First-principles data

* tetragonal intermetallic MnCoZn₂ [P4mm], Li replacing Zn (next to 4 Co and 8 Zn), 1 in every 16 substituted: r2SCAN cell parameter a 3.703 Å, unit-cell parameter c 7.542 Å, doped-site bond distance d_avg, averaged over the 12 nearest neighbours 2.639 Å, atomic volume change ΔΩ/Ω_0 -0.098 %
* elpasolite F₆KNiRb₂: r2SCAN cell parameter a 8.715 Å; vs experimental value: a = 8.73 Å (powder)